We ran DFT (PBEsol) on LiBiZrTiO6 (space group Cm) and found that its reciprocal of the direction-averaged inverse hole effective mass is 1.817 m₀. When VSe (space group P63/mmc) is calculated with PET-OMat-S (machine-learned potential), the average volume per atom is 17.9 Å³/atom. In the lab, VSe (P63/mmc) shows a volume of 16.59 Å³/atom (diffraction). We ran DFT (r2SCAN) on Cr₃MoAs₄ (space group #10) (remark: doubtful: it includes the strain energy of another functional's geometry) and found that its formation enthalpy is -0.27 eV/atom. When CuRu₂P₂I₂ (space group #216) (-0.5% [111] uniaxial strain) is calculated with DFT (PBE), the length of lattice vector a is 10.62 Å, the theoretical density is 6.454 g/cm^3, the average nearest-neighbour interatomic distance is 2.370 Å, the shortest P–neighbor distance in the first coordination shell is 2.312 Å and the longest P–neighbour distance in the first coordination sphere is 2.425 Å.